Q: What does OFR2 give for Cu5Sn in R32, rhombohedral (remark: doubtful: it includes the strain energy of another functional's geometry)?
A: The ΔH_f is 0.0 eV atom⁻¹.

Task: estimate the PET-MAD-S 1.6 (machine-learned potential) result for BiSbTe2Se2 in C2/m, monoclinic (2 + 2 superlattice).
Answer: ΔH_f -0.2 eV atom⁻¹

Task: estimate the r2SCAN meta-GGA result for Ba2Mg4CoPt in Amm2, orthorhombic (1 + 1 superlattice) (remark: doubtful: it includes the strain energy of another functional's geometry).
Answer: ΔH_f -0.2 eV atom⁻¹

Task: estimate the r²SCAN+rVV10 result for O1-NiO2 in P-3m1.
Answer: ΔH_f -0.9 eV atom⁻¹

Q: What does MACE-MPA-0 (machine-learned potential) give for CoAgPtNiAl4 in Pmmm, orthorhombic (1 + 1 superlattice)?
A: The ΔH_f is -0.6 eV atom⁻¹.

Task: estimate the BEEF-vdW result for Y3TiO in Pm-3m, cubic (remark: doubtful: it includes the strain energy of another functional's geometry).
Answer: ΔH_f -1.0 eV atom⁻¹

Q: What does r²SCAN+rVV10 give for VCrN in P-31m, trigonal (2 + 2 superlattice)?
A: The ΔH_f is -0.7 eV atom⁻¹.

Task: estimate the r²SCAN+D3(BJ) result for Rb2CuAuC4 in P4/mmm (1 + 1 superlattice) (remark: doubtful: it includes the strain energy of another functional's geometry).
Answer: ΔH_f 0.2 eV atom⁻¹

Q: What does DFT (PBEsol) give for Cd2Ti4SiC in P2/m, monoclinic (1 + 1 superlattice)?
A: The ΔH_f is -0.3 eV atom⁻¹.

Task: estimate the HSE06 hybrid DFT result for LiMgYAg in Pmm2, orthorhombic (2 + 2 superlattice) (remark: doubtful: it relaxed to a cell whose proportions differ from the given one's by over 8%).
Answer: ΔH_f -0.1 eV atom⁻¹

Q: What does DFT (PBEsol) give for Ba3PtPd8 in R-3m?
A: The ΔH_f is -0.5 eV atom⁻¹.

Task: estimate the DFT (PBEsol) result for PdB in Pnma.
Answer: ΔH_f -0.1 eV atom⁻¹

Task: estimate the r2SCAN meta-GGA result for MnCu4ZnInGa in P4/mmm, tetragonal (1 + 1 superlattice) (remark: doubtful: it includes the strain energy of another functional's geometry).
Answer: ΔH_f 0.0 eV atom⁻¹

Q: What does WC give for MnFe2Si in P4/mmm?
A: The ΔH_f is -0.3 eV atom⁻¹.

Task: estimate the AM05 result for Mo2CoCu in Pmm2, orthorhombic (remark: doubtful: it includes the strain energy of another functional's geometry).
Answer: ΔH_f 0.1 eV atom⁻¹

Task: estimate the BLYP result for AgAuCu4 in Amm2, orthorhombic (1 + 1 superlattice) (remark: doubtful: it includes the strain energy of another functional's geometry).
Answer: ΔH_f 0.1 eV atom⁻¹

Q: What does DFT (PBEsol) give for CaUSi4 in Pmma, orthorhombic (2 + 2 superlattice) (remark: not the ground state)?
A: The ΔH_f is -0.3 eV atom⁻¹.

Q: What does r2SCAN meta-GGA give for ScGaNb2O8 in P2, monoclinic (1 + 1 superlattice)?
A: The ΔH_f is -3.0 eV atom⁻¹.

Task: estimate the r2SCAN meta-GGA result for Heusler FeCo2Ge.
Answer: ΔH_f -0.2 eV atom⁻¹
In the lab, it shows a formation enthalpy of -46 kJ/mol, or -0.12 eV per atom (give or take 0.022, at 298 K, by direct synthesis calorimetry).

Task: estimate the r2SCAN meta-GGA result for Sc3SiS2 in Immm, orthorhombic.
Answer: ΔH_f -1.7 eV atom⁻¹

Q: What does RPA@r²SCAN give for Sc2AuTl in P4/mmm, tetragonal?
A: The ΔH_f is -0.5 eV atom⁻¹.

Task: estimate the HSE06 hybrid DFT result for Au5Sn in R32, rhombohedral.
Answer: ΔH_f 0.0 eV atom⁻¹
As measured, it has a formation enthalpy of -34.8 kJ/mol (ζ′, hcp).

Task: estimate the DFT (PBEsol) result for Rh4CuAl3 in Pmmm, orthorhombic.
Answer: ΔH_f -0.8 eV atom⁻¹

Task: estimate the DFT-LDA result for Sr2CeZrN4 in P2/m, monoclinic (1 + 1 superlattice) (remark: doubtful: it includes the strain energy of another functional's geometry).
Answer: ΔH_f -1.6 eV atom⁻¹

Q: What does HSE06+D3(BJ) give for NbSeSH in R3m, rhombohedral (2 + 2 superlattice)?
A: The ΔH_f is -1.0 eV atom⁻¹.

Q: What does RPA@r²SCAN give for 3R-tantalum disulphide?
A: The ΔH_f is -1.2 eV atom⁻¹.
Experimentally, TaS2 (P63/mmc) has a formation enthalpy of -354 kJ/mol (powder, Kubaschewski's thermochemical tables).

Q: What does PET-OMat-S (machine-learned potential) give for InAl2GaAsPSb2 in P1, triclinic (1 + 1 superlattice)?
A: The ΔH_f is -0.3 eV atom⁻¹.

Q: What does RPA@PBEsol give for MnCrB4 in P6/mmm, hexagonal (2 + 2 superlattice) (remark: doubtful: it includes the strain energy of another functional's geometry)?
A: The ΔH_f is -0.3 eV atom⁻¹.

Task: estimate the DFT-LDA result for TiMoMgC in P63mc (remark: doubtful: it includes the strain energy of another functional's geometry).
Answer: ΔH_f -0.3 eV atom⁻¹

Q: What does BEEF-vdW give for Nb2Co2SiGe in P21/m, monoclinic (2 + 2 superlattice) (remark: doubtful: it includes the strain energy of another functional's geometry)?
A: The ΔH_f is -0.6 eV atom⁻¹.

Task: estimate the r²SCAN-L result for TiPtNiCd in I-4m2 (remark: doubtful: it includes the strain energy of another functional's geometry).
Answer: ΔH_f -0.4 eV atom⁻¹

Q: What does MACE-MPA-0 (machine-learned potential) give for MgIrRuCoC in Pmmm, orthorhombic (3 + 3 superlattice)?
A: The ΔH_f is -0.1 eV atom⁻¹.